Crystal; Space group; System; Functional; Remark; Result; expt.
BaPdBiO₆; P312; -; r²SCAN; -; "density 6.220 g/cm³; mean distance to the nearest neighbour 2.068 Å; lattice constant a 5.402 Å; lattice constant c 5.797 Å; mean distance from the Pd site to its 6 nearest neighbours 1.973 Å"; -
InGa₂AlP₄; I-42m; -; HSE06; -; volume 22 Å³ per atom; -
TiMo3; P4/mmm; -; EAM (force field); -; energy relative to the Immm structure 2.37 meV/atom; -
YLuNb2O8; I-4; -; LAK; doubtful: it includes the strain energy of another functional's geometry; energy of mixing from YNbO4 and LuNbO4 in the I41/a structure 1.220 meV/atom; -
CaPbCdO2I2; Cm; -; r²SCAN; -; static permittivity 15; -
La₄AuGa; P4/mmm; -; PBEsol; -; energy of formation -0.4 eV per atom; -
HfZrGe; P4/nmm; -; r2SCAN+D3(BJ)-ATM; -; volume 20 Å³ per atom; -
SnGe₃C₄; Amm2; -; r²SCAN; -; "highest zone-centre vibration of the computed cell 804.4 cm⁻¹; energy of mixing from GeC and SnC in the P42/mnm structure 53.42 meV/atom"; -
Zr3PtPd2Al3; P-62m; -; optB88-vdW; -; volume 18 Å³ per atom; -
Rb₄IrO₄; C2/m; -; HSE06; -; volume 22 Å³ per atom; -
ScMoV4; F-43m; -; rMS-RPBEl; -; volume 15 Å³ per atom; -
FeCd₂Ag; P4/mmm; +3% biaxial strain in the (001) plane, other dimensions held; HSE06; without LO-TO splitting; top optical phonon 157 cm⁻¹; -
SrPbFeBiO₆; F-43m; on the lattice of SrPbFeNbO6; r²SCAN; without LO-TO splitting; top optical phonon 714 cm⁻¹; -
Zn₃HgSe₄; Amm2; -; PBEsol; -; volume 25 Å³ per atom; -
Sn7Ge; Cm; -; HSE06; -; density of states within about 0.4 eV of the Fermi level 0.051 states/eV per atom; -
K₂GaAlO₄; I-4; -; HSE06; without LO-TO splitting; top optical phonon 828 cm⁻¹; -
FeSi-type RuGe; -; -1% uniaxial strain along [111]; HSE12s; -; volume 14 Å³ per atom; -
AgInTe2O8; C2/m; -; HSE06; without LO-TO splitting; top optical phonon 875 cm⁻¹; -
GaAl₄N₃As₂; R3m; -; r²SCAN; without LO-TO splitting; top optical phonon 793 cm⁻¹; -
K₃YLu₂Te₆; C2/m; -; LDA (VWN); doubtful: it includes the strain energy of another functional's geometry; energy of mixing from KLuTe2 and KYTe2 in the R-3m structure 0.599 meV/atom; -
La₂AgSi; Fm-3m; -; LDA+SOC; -; "density of states within about 0.2 eV of the Fermi level 1.016 states/eV per atom; mean Fermi velocity 2.271 10⁵ m/s"; -
stannite Cu₂HgSnSe₄; -; +0.5% uniaxial strain along [110]; r²SCAN; -; mean transverse strain -0.163 %; -
HfTa3Rh4; Cm; +0.8% biaxial strain in the (001) plane; PBEsol; -; lowest optical phonon at the zone centre (negative if imaginary) 70.60 cm⁻¹; -
Hf2W3VC6; P3m1; -; BLYP; -; density of states within about 0.4 eV of the Fermi level 0.414 states/eV per atom; -
Na2HfCl4Br2; I4/m; -; HSE06; doubtful; mean electron mass 3.18 electron masses; -
Hf₂TaIn; P4/mmm; -; SCAN+rVV10; -; volume 20 Å³ per atom; -
LaIr₂B₂N; I4/mmm; -; r²SCAN; -; "lattice constant a 3.896 Å; lattice constant c 10.12 Å; density 12.09 g/cm³; mean distance to the nearest neighbour 1.936 Å"; -
TiRhCu₂; P4/nmm; -; r²SCAN; -; density of states within about 0.2 eV of the Fermi level 0.627 states/eV per atom; -
Fe₂BiSbO₈; Immm; +2.4% uniaxial strain along [100]; SevenNet-0 (machine-learned potential); -; volume 12 Å³ per atom; -
ZnCdSe₂; P3m1; 2 + 2 superlattice; PBEsol; -; calculated band gap 0.6 eV; ZnCdSe2 (alloy, F-43m): band gap 2.1 eV (experimental value quoted from Adachi's 2009 compilation)
NaRbKSb; F-43m; -; PET-OMat-S+D3(BJ) (machine-learned potential); -; "elastic constant C11 11.46 GPa; elastic constant C12 16.74 GPa; elastic constant C44 13.05 GPa"; -
SBr; Aea2; at 2 GPa; r2SCAN+D3(BJ); -; volume 25 Å³ per atom; SBr (Aea2) at ambient pressure: volume 30.02 Å³/atom (diffraction)